Calculated properties

AuGa2 [Fm-3m] / PET-OMAD-S (machine-learned potential) / volume per atom 18.7 Å3/atom [experiment: volume = 18.57 Å³/atom (diffraction)]
strontium iron niobate [#12] / r²SCAN (remark: not the ground state) / max. atomic spin moment ms 4.093 μ_B
ZrTiSn₂Se₂ [#99] / PBEsol+DMFT / maximum PM-phase persistent d-shell moment 0.300 μ_B / max. instantaneous d moment 1.628 μ_B / m*/m_band 1.219
Al3SiCP2N [Cm] / MACE-MPA-0 (machine-learned potential) / isotropic shear modulus μ (Hill approximation) 51.35 GPa / Young's modulus (Voigt–Reuss–Hill average) 133.5 GPa / Γ-point frequency of the computational cell's topmost phonon branch 587.4 cm-1 / energy per atom referenced to the Pm-ordered phase with 62% unlike pairs 129.6 meV per atom / isotropic Poisson ratio (VRH) 0.300 / Vickers hardness (empirical model) 7.754 GPa
In₂AsSb [#31] / r²SCAN / volume per atom 31.8 Å3/atom
V8Au [I4/mmm] / r²SCAN / lattice constant a 8.929 Å / c 3.091 Å / density 8.146 g/cm^3 / average nearest-neighbor distance 2.543 Å
C₆H₆N₂O₂Te [#2], biaxial ε∥ = +2%, (001) plane / AK13 / calculated smallest direct gap 2.524 eV
Bi₂AsSeCl [#119], at 2 gigapascals / r²SCAN / ΔV/V0 -3.556 %
Hf₃Sn₃S₂Se₁₀ [#8] / SevenNet-l3i5 (machine-learned potential) (remark: doubtful: it includes the strain energy of another functional's geometry) / heat of formation -0.85 eV per atom
SrNb2O6 [P-31m], -2.4% biaxial strain in the (0001) plane, other dimensions held / r²SCAN / mean in-plane normal stress in the tension-positive convention -9.859 GPa
C6H10N2O4 [Ibam], at 6 GPa / HSE06+D3 / first-shell O bond distance (max.) 1.262 Å / ΔV/V0 -13.94 %
Ba2Li6In [P-3m1] / r²SCAN / density 2.740 g/cm^3 / average nearest-neighbor distance 3.126 Å / lattice constant a 6.446 Å / c 7.261 Å / mean Li-site bond distance (CN = 5) 3.066 Å